Zn₄Ca₅Ge(110) [P4/mmm, tetragonal], 7.6 Å thick by r²SCAN+SOC => vacuum work function 3.13 eV
InGeS₃ [P3̄1m, trigonal], 2D form, 1 layer thick by PBEsol+D3(BJ) => enthalpy of formation -0.48 eV/atom
Al₂Fe₃MnB₄ [Cm, monoclinic] by MVS => net magnetization 0.69 μB/atom; vs experiment: Fe0.75Mn0.25Al0.5B (alloy, Cmmm): saturation moment per atom = 0.36 μB (2 K, SQUID saturation magnetization)
Ti₈C₄O₃ [C2/m, monoclinic], Ge atom occupying a C lattice site (GeC) (site 3 of 3), on 1 of 8 sublattice sites by N12 (remark: doubtful: it includes the strain energy of another functional's geometry) => substitution energy 3.65 eV
Tl2ZrF6 [P-3m1], (10-10) surface, 15.8 Å film by r²SCAN => electron affinity (EA) 1.84 eV
Al₂Au₂U [Cmme, orthorhombic] by r²SCAN (remark: not the ground state) => N(E) within ~0.4 eV of EF 0.852 states/eV per atom, spin polarisation near the Fermi level 44.98 %, maximum local spin moment 2.626 μB
Co₂TiP₂(112̄0) [P3̄m1, trigonal], 5.4 Å thick by BEEF-vdW (remark: doubtful: it includes the strain energy of another functional's geometry) => E_surf 1.89 J/m²
Cu₃Au₈ [C2/m, monoclinic], neutral Au-site vacancy (VAu) (site 4 of 4), Cu-rich environment, 33 atoms per supercell by vdW-DF3-opt1 (remark: doubtful: it includes the strain energy of another functional's geometry) => formation energy E_f 0.86 eV